## orthorhombic HgS (Pnma, No. 62), start: r²SCAN
GW (G0W0@r²SCAN) results
calculated energy gap: 2.6 eV
experiment: HgS (P3221): band gap 2.0 eV